PET-MAD-S 1.6 (machine-learned potential) run on InGa4P2Bi3 (R3m, No. 160) finished: atomic volume = 28 Å³/atom
HSE06@PBE run on Zn2CdMgO4 (Amm2, No. 38), [010] axis strained by +1.6%, remaining dimensions unchanged finished: calculated E_gap = 2.3 eV
PBE run on scheelite-type NaO4I, +3% isotropic strain within the (001) plane (remark: without LO-TO splitting) finished: maximum zone-center phonon frequency (no LO-TO splitting) = 794 cm^-1 [measured: unstrained NaO4I (I41/a): highest zone-centre phonon = 847.3 cm⁻¹ (powder, 293 K, Raman)]
PET-OMat-S (machine-learned potential) run on In3Sc2Y3N8 (Cm, No. 8) finished: formation energy = -1.0 eV atom⁻¹
PET-OMAD-S (machine-learned potential) run on PbCd4S4Se (I-4m2) finished: atomic volume = 27 Å³/atom
PET-OMAD-S (machine-learned potential) run on SiC (carborundum) (Cm, No. 8) finished: atomic volume = 11 Å³/atom [measured: SiC (R3m): volume = 10.33 Å³/atom (diffraction)]
PBEsol run on CaMnFeBi2 (I-4m2) finished: ρ_calc = 8.508 g/cm^3, mean nearest-neighbour (NN) spacing = 2.799 angstrom, unit-cell edge length a = 3.686 angstrom, length of lattice vector c = 16.34 angstrom, mean distance between the bismuth site and the 4 closest atoms = 2.724 angstrom
r²SCAN run on IrCo2Ni (P3m1) finished: average DOS within approximately ±0.2 eV of the Fermi level = 0.861 states/eV per atom, Fermi velocity averaged over the Fermi surface = 3.300 10⁵ m/s, spin polarization near the Fermi level = -51.88 %, largest local spin magnetic moment μ_spin = 1.967 Bohr magnetons
r²SCAN run on Hg3CdS2Te2 (Cmm2, No. 35) finished: ρ_calc = 7.027 g/cm^3, mean nearest-neighbour (NN) spacing = 2.646 angstrom, unit-cell edge length a = 8.859 angstrom, unit-cell edge length b = 8.861 angstrom, length of lattice vector c = 6.222 angstrom, mean distance between the mercury site and the 4 closest atoms = 2.716 angstrom
LDA run on CuCoSb6 (Pmn21, No. 31), [010] axis strained by +4.5%, remaining dimensions unchanged finished: average DOS within approximately ±0.4 eV of the Fermi level = 0.521 states/eV per atom, strain energy Es = 12.47 meV per atom, σ_uniaxial (tensile > 0) = 3.498 GPa
r²SCAN run on Al2GaScAs4 (I4/mmm, No. 139), in the ScInAl2As4 lattice finished: calculated E_gap = 0.0 eV
PBE run on Al2AgTi (P4/mmm, No. 123) finished: atomic volume = 16 Å³/atom
PBE run on In4P2AsSb (Pmm2, No. 25) finished: atomic volume = 30 Å³/atom
PBE run on tetragonal CsAuCl3 perovskite (I4/mmm), +2.4% uniaxial strain along [001], other dimensions held finished: calculated E_gap = 0.6 eV
r²SCAN run on PtRu (P-6m2, No. 187), at p = 6 GPa finished: relative volume variation = -1.875 %
PBE run on ordered Zr0.5Ti0.5N (P4/mmm, No. 123) finished: formation energy = -1.7 eV atom⁻¹
PBEsol run on PbSrHf2O6 (P4/mmm) finished: formation energy = -3.1 eV atom⁻¹
LDA run on NiCr3O6 (R3, No. 146), in the Ti3NiO6 lattice (remark: doubtful) finished: average DOS within approximately ±0.2 eV of the Fermi level = 0.924 states/eV per atom, spin polarization near the Fermi level = 10.28 %
r²SCAN run on Lu2Pd2Pb (P4/mbm) finished: average DOS within approximately ±0.2 eV of the Fermi level = 0.484 states/eV per atom
HSE06 run on Ga2InAs3 (Imm2, No. 44) finished: calculated Eg (direct) = 0.940 eV
LAK run on cubic potassium niobium oxide, (001) in-plane biaxial strain of +2%, no out-of-plane cell relaxation finished: calculated Eg (direct) = 2.601 eV
PBE run on PdPtTe2Se2 (Pm, No. 6) (remark: doubtful: it includes the strain energy of another functional's geometry) finished: formation energy = -0.3 eV atom⁻¹
PBE run on TaBi2SbO8 (Cm, No. 8), +0.75% isotropic strain within the (010) plane finished: effective mass of electrons = 1.01 m_0
PBE+D3(BJ) run on AlCl3 (aluminum trichloride) (C2/m, No. 12), -2% isotropic strain within the (001) plane finished: distance from chlorine to the furthest atom in its first coordination sphere = 2.316 angstrom, strain along the (001) plane normal = 0.607 %